hybrid DFT (HSE06) run on Sb1 Ti1 in P2_13, #198 finished: density of states within about 0.2 eV of the Fermi energy = 0.373 states/eV per atom, Voigt–Reuss–Hill shear modulus = 59.66 GPa, polycrystalline Young's modulus (Hill) = 153.3 GPa, elastic modulus C11 = 218.7 GPa, elastic modulus C12 = 68.49 GPa, elastic modulus C44 = 51.12 GPa
DFT (r2SCAN) run on CHP5O3 in Cc, #9 finished: effective mass of electrons = 0.85 m_0
DFT (PBEsol) run on Cd1 Li1 Pt1 V1 in F-43m, #216 finished: min. optical phonon freq. at Γ (imag. as negative) = 169.4 cm-1
DFT (r2SCAN) run on Ru4Al in I4/m finished: density of states within about 0.2 eV of the Fermi energy = 1.197 states/eV per atom
DFT (PBEsol) run on Al5 Ga1 P6 in P31m, #157, -0.5% uniaxial strain along [11-20] finished: lattice parameter a = 6.681 angstrom, lattice parameter c = 6.343 angstrom, ρ = 2.654 g/cm^3, average nearest-neighbour interatomic distance = 2.359 angstrom, min. Ga–1NN distance = 2.355 angstrom, maximum first-shell Ga–neighbour separation r_max = 2.365 angstrom
hybrid DFT (HSE06) run on Ca1 La1 Se2 in P4/mmm, #123, -0.75% biaxial strain in the (001) plane finished: calculated band gap = 0.00 eV
MS1 run on Hf2OsPdP2 in P-4m2 finished: calculated band gap = 0.00 eV
DFT (PBEsol) run on Co4 Fe4 Mn1 Ni1 in P4mm, #99 finished: magnetic moment per atom = 1.44 μB/atom
HSE12s run on S2 Ti1 in P6_3mc, #186 finished: calculated band gap = 0.81 eV [experiment: S2 Ti1 (C6, P-3m1): optical gap 0.7 eV (298 K, Ti1+xS2, x near 0)]
DFT (r2SCAN) run on Au8 Nb1 W1 in P4/m, #83, on the lattice of NbWPd8 finished: optical reflectivity at a wavelength of 589 nm = 47.03 %, real part of the complex refractive index at 589 nm = 3.501, extinction coefficient k at 589 nm = 2.486, real part of the complex refractive index at 193 nm = 1.400, extinction coefficient k at 193 nm = 2.091
DFT (r2SCAN) run on Al8 Cu4 U1 in I4/mmm, #139 (remark: doubtful: the cell isn't fully relaxed) finished: enthalpy of formation = -0.28 eV atom⁻¹
MACE-MPA-0 (machine-learned potential) run on Ag2AlInSTe3 in P1 finished: min. optical phonon freq. at Γ (imag. as negative) = 30.16 cm-1
WC run on Ge1 Mg1 N2 in R-3m, #166, +0.5% uniaxial strain along [1-100] finished: energy difference ΔE with respect to the unstrained lattice = 0.306 meV per atom, tension-positive uniaxial stress = 1.970 GPa
DFT (PBEsol) run on N1 Ni8 in Fm-3m, #225, +1.5% uniaxial strain along [001] finished: density of states within about 0.2 eV of the Fermi energy = 1.401 states/eV per atom, spin polarization near the Fermi level = -41.40 %, maximum local spin moment = 0.608 μB, magneto-crystalline anisotropy energy per atom (positive values indicate an easy axis) = -0.005 meV per atom, MCA energy density (+ easy axis, − easy plane) = -0.086 MJ/m³, orbital moment m_orb of the most strongly magnetic element = 0.021 μB
hybrid DFT (HSE06) run on HfSiO4 in I41/amd, +1% uniaxial strain along [001] finished: effective mass of electrons = 2.81 m_0
evGW0@r2SCAN run on Mo2 Se3 Te5 W2 in Cm, #8, at 4 GPa finished: calculated lowest direct band-gap energy E_dir = 1.298 eV
DFT (PBEsol) run on Ge2 Si13 Sn1 in P-42m, #111 (remark: doubtful: the gap is so narrow that the bands may be inverted) finished: directionally averaged hole effective mass (harmonic mean) = 0.186 m_0
PET-OMAD-S (machine-learned potential) run on body-centered tetragonal In (remark: doubtful) finished: cell volume per atom = 25.6 A^3/atom [experiment: volume 26.02 Å³/atom (diffraction)]
DFT (r2SCAN) run on Cs2 Hg1 K2 Sb2 in R-3m, #166 finished: cell volume per atom = 50.6 A^3/atom
hybrid DFT (HSE06) run on Al1 B1 Cu4 Ga2 S8 in C2, #5, -0.5% biaxial strain in the (001) plane finished: maximum first-shell B–neighbour separation r_max = 1.959 angstrom
DFT (r2SCAN) run on rock-salt PuSb finished: magnetic moment per atom = 2.50 μB/atom [experiment: saturation moment per atom 0.34 μB (single crystal, 5 K, SQUID magnetization)]
hybrid DFT (HSE06) run on SnPo in F-43m finished: cell volume per atom = 48.6 A^3/atom
PET-OMat-S (machine-learned potential) run on La9 Mn2 Sn3 in P-3m1, #164 finished: elastic modulus C44 = 18.62 GPa, Poisson's ratio (Hill) = 0.285, longitudinal wave velocity of the polycrystalline aggregate = 3.141 km s⁻¹, shear sound speed (polycrystalline) = 1.724 km s⁻¹, Debye temperature from elastic constants = 183.2 K
SCAN0 run on Ga6 S3 Se2 Te1 in P3m1, #156 finished: calculated lowest direct band-gap energy E_dir = 1.651 eV, median ħω of optical transitions = 6.579 eV
DFT (PBEsol) run on Co1 Ge2 Ru1 Si2 in R-3m, #166 finished: calculated band gap = 0.00 eV
DFT (r2SCAN) run on Al7 Co1 Ta2 Ti2 in Imm2, #44, -1.5% biaxial strain in the (001) plane finished: magnetic moment per atom = 0.10 μB/atom
DFT (r2SCAN) run on Cu2 Ge1 Te4 Zn1 in Ama2, #40, -0.75% uniaxial strain along [010] finished: maximum first-shell Zn–neighbour separation r_max = 2.661 angstrom, average strain perpendicular to the loading direction = 0.205 %
DFT (PBEsol) run on Fe1 Ti3 in P6_3/mmc, #194 finished: cell volume per atom = 14.7 A^3/atom
DFT (PBEsol) run on Co1 Fe7 in Pmmm, #47 finished: enthalpy of formation = 0.00 eV atom⁻¹
hybrid DFT (HSE06) run on Ba1 O8 P2 Se1 in C2/m, #12, -4.5% biaxial strain in the (001) plane finished: cell volume per atom = 13.1 A^3/atom
DFT (PBEsol) run on Li4 O1 Pb2 S5 in Cm, #8 finished: Voigt–Reuss–Hill shear modulus = 9.20 GPa, polycrystalline Young's modulus (Hill) = 25.40 GPa, Poisson's ratio (Hill) = 0.380, longitudinal wave velocity of the polycrystalline aggregate = 3.351 km s⁻¹, shear sound speed (polycrystalline) = 1.475 km s⁻¹
mTASK run on Br6 Cu1 Ru1 in C2/m, #12 finished: maximum local spin moment = 1.514 μB